First-principles data

When NaLi5S6 in R32 is calculated with SevenNet-0 (machine-learned potential), the arithmetic mean of the Voigt and Reuss shear moduli is 13.33 GPa, the Young's modulus (Voigt–Reuss–Hill average) is 35.07 GPa, the elastic constant C11 is 50.61 GPa, the elastic constant C12 is 33.30 GPa, the elastic constant C13 is -6.08 GPa and the elastic constant C33 is 150.2 GPa.
When wolframite-type NiMoO4 ((001) biaxial strain, ε = -1%) is calculated with SevenNet-l3i5 (machine-learned potential), the energy difference ΔE with respect to the unstrained lattice is 1.387 meV/atom and the mean in-plane stress σ∥ (positive = tensile) is -2.005 GPa.
When Bi4Te2S in R-3m is calculated with LDA, the lowest ω_opt(Γ) (< 0 if imaginary) is 30.34 cm-1.
When C14H24Si2 in C2/m (1.5 GPa) is calculated with rVV10 (remark: doubtful), the CBM effective mass is 1.87 m_0.
We ran DD-RSH-CAM on C7H9NO2S in P1 (2 GPa) and found that its calculated VBM–CBM gap is 6.75 eV.
When Mn2FePt2CoAl2 in P-4m2 is calculated with vdW-DF-cx (remark: doubtful: it includes the strain energy of another functional's geometry), the ΔEf is -0.44 eV atom⁻¹.
We ran PBE+U on BaLuCr2O6 in P1 and found that its atomic volume is 11.9 A^3/atom.
When montroydite (HgO) in Pnma is calculated with r2SCAN+D3(BJ), the calculated minimum direct band gap is 1.899 eV.
When CaPb4S5 in I4/m is calculated with HSE06, the calculated minimum direct band gap is 1.709 eV and the median optical transition energy is 4.226 eV.
We ran r²SCAN on Ti2Ta3V3 in Immm (10 GPa) and found that its atomic volume is 15.3 A^3/atom.
We ran mBEEF on Co2TaAl in P4/mmm and found that its atomic volume is 12.3 A^3/atom.
We ran PBEsol on Ag7Al in Fmmm and found that its DOS within ~0.2 eV of EF is 0.283 states/eV per atom, its arithmetic mean of the Voigt and Reuss shear moduli is 30.41 GPa, its Young's modulus (Voigt–Reuss–Hill average) is 84.11 GPa, its Poisson's ratio (Voigt–Reuss–Hill average) is 0.383, its vL (polycrystal) is 4.029 km/s and its speed of sound (shear waves, polycrystal) is 1.756 km/s.
When ordered GaTe0.25S0.75 in Pm (shear strain of +2.25% between the [100] and [010] directions) is calculated with HSE06+D3, the CBM effective mass is 0.24 m_0.
When C4Cl3CoO4Si in R3 (+1.5% uniaxial strain along [11-20]) is calculated with r2SCAN+rVV10, the energy difference ΔE with respect to the unstrained lattice is 0.075 meV/atom and the uniaxial stress σ (positive in tension) is 0.088 GPa.
We ran OFR2 on Ca2ScBiSn2O9 in Cmmm (remark: doubtful) and found that its hole effective mass (harmonic mean over directions) is 1.317 m_0.
When MgBeGe2P4 in I-4 (on the lattice of MgBeSi2P4) is calculated with r²SCAN, the bulk modulus K is 98 GPa.
We ran PBEsol on Ta5Cr4 in I4/mmm and found that its ΔEf is 0.03 eV atom⁻¹.
When ordered Mg0.2Zn0.8S0.2Se0.8 in R3m is calculated with r²SCAN, the atomic volume is 22.7 A^3/atom.
When LiTiSe2 in R-3m is calculated with r²SCAN, the DOS within ~0.2 eV of EF is 0.344 states/eV per atom, the average vF is 2.208 10⁵ m/s, the degree of spin polarisation around EF is 93.74 % and the highest spin moment of any atom is 0.877 μ_B.
When Ba2Pd2TeSeO12 in C2 (on the lattice of Ca2Pd2TeSeO12) is calculated with LDA, the calculated VBM–CBM gap is 1.62 eV.
We ran PBEsol on MgLa2Co2 in Cmmm ([001] axis strained uniaxially by +2.4%) and found that its lattice parameter a is 3.932 Å, its b lattice parameter is 14.12 Å, its lattice parameter c is 4.136 Å, its calculated density is 6.075 g/cm^3, its nearest-neighbor distance averaged over all atoms is 2.666 Å and its shortest Mg–neighbor distance in the first coordination shell is 3.011 Å.
When NaAlAg2Cl6 in R3 (6 GPa) is calculated with PBEsol, the elastic constant C13 is 47.11 GPa, the elastic constant C33 is 59.05 GPa, the elastic constant C44 is 20.08 GPa, the Poisson's ratio (Voigt–Reuss–Hill average) is 0.385, the vL (polycrystal) is 4.394 km/s and the speed of sound (shear waves, polycrystal) is 1.899 km/s.
We ran PBEsol on PbZn2O3 in Immm and found that its lowest ω_opt(Γ) (< 0 if imaginary) is -147.3 cm-1, its average ε∞ is 7.092 and its long-wavelength index of refraction (isotropic average) is 2.663.
We ran PBEsol on CuNbO3 in R-3 and found that its strong-absorption onset (α = 10 μm⁻¹) is 1.328 eV, its reflectivity R(λ = 589 nm) is 45.64 %, its 589 nm refractive index is 3.339, its imaginary part of the refractive index at 589 nm is 2.397, its 193 nm refractive index is 1.983 and its imaginary part of the refractive index at 193 nm is 1.145.
When Ru3AlCo3 in R3m (-3.6% uniaxial strain along [0001]) is calculated with r²SCAN (remark: not the ground state), the net magnetization is 1.14 μB per atom.
When Zn2PN3 in Cmc2_1 is calculated with r²SCAN, the lattice parameter a is 9.336 Å, the b lattice parameter is 5.451 Å, the lattice parameter c is 4.925 Å, the calculated density is 5.400 g/cm^3 and the nearest-neighbor distance averaged over all atoms is 1.755 Å. As measured, Zn2PN3 (Cmc21) has a = 9.418, b = 5.44, c = 4.948 Å (powder X-ray diffraction, on the paper's own axes).
When Hg3PdGa2Al3 in P-62m is calculated with PBEsol, the elastic constant C11 is 91.99 GPa, the elastic constant C12 is 75.91 GPa, the elastic constant C13 is 70.43 GPa, the elastic constant C33 is 71.72 GPa and the elastic constant C44 is -5.11 GPa.
We ran HSE06 on Co5PdGe3 in Amm2 and found that its net magnetization is 0.83 μB per atom.
We ran PBEsol on beta-Al2TiO5 in Cmcm ((001) biaxial strain, ε = +2.4%) and found that its hole effective mass (harmonic mean over directions) is 0.975 m_0, its energy difference ΔE with respect to the unstrained lattice is 13.06 meV/atom and its mean in-plane stress σ∥ (positive = tensile) is 8.539 GPa.
We ran WC on Mn2Ge in P6_3/mmc and found that its net magnetization is 1.32 μB per atom.
When MgGaF5 in C2/c ((100) biaxial strain, ε = -3.6%) is calculated with HSE06, the lattice parameter a is 8.381 Å, the b lattice parameter is 5.786 Å, the lattice parameter c is 7.191 Å, the calculated density is 4.003 g/cm^3, the nearest-neighbor distance averaged over all atoms is 1.858 Å and the shortest F–neighbor distance in the first coordination shell is 1.830 Å.
When VMoS3Se in P3m1 is calculated with rVV10, the atomic volume is 18.9 A^3/atom.